| crystal | symmetry | system | measured | theory | remark | result |
|---|---|---|---|---|---|---|
| ferroelectric LiNbO3 | R3c | -1.6% uniaxial strain along [0001] | unstrained LiNbO3 (R3c): band gap 4.0 eV (approximate value) | HSE06@PBE | - | computed bandgap 5.47 eV |
| CuBiS₂ | P3m1 | - | CuBiS2 (Pnma): volume 21.81 Å³/atom (diffraction) | rev-vdW-DF2 | - | volume per atom 23.4 A^3/atom |
| ZnV2O6 | C2 | +2.4% biaxial strain in the (001) plane, other dimensions held | - | r²SCAN | doubtful: this method may have relaxed the cell to another structure than the given one | orientationally averaged effective hole mass (harmonic average) 2.296 m0 |
| WS₂ | - | 2D slab | - | r²SCAN | - | EA 4.03 eV |
| Ti₂PtCu | P4/mmm | - | - | DFT-LDA | doubtful: it includes the strain energy of another functional's geometry | heat of formation -0.43 eV atom⁻¹ |
| MgTiO₃ perovskite | Pnma | - | MgTiO3 (R-3): volume 10.26 Å³/atom (diffraction) | rigid-ion Morse (force field) | - | volume per atom 10.1 A^3/atom |
| ordered In₀.₅Ga₀.₅YN₂ | P4̄2m | (100) biaxial strain, ε = -1.5% | - | PBE0@PBE | - | computed bandgap 2.22 eV |
| Ag2PtSn | F-43m | - | - | GGA-PBEsol | - | volume per atom 17.3 A^3/atom |
| AlB₇N₈ | Cm | external pressure of 2 GPa | - | PBE+D3(BJ) | - | electron band mass 1.96 m0 |
| VFeSb | F4̄3m | - | - | GGA-PBEsol | doubtful | ε(0) 57.5 |
| HfNbCN | C2 | - | - | GGA-PBEsol | - | computed bandgap 0.00 eV |
| full-Heusler NbFe₂Al | - | (001) biaxial strain, ε = -1.5% | - | GGA-PBEsol | doubtful: the gap is so narrow that the bands may be crossed or inverted | computed minimum direct band gap 0.044 eV |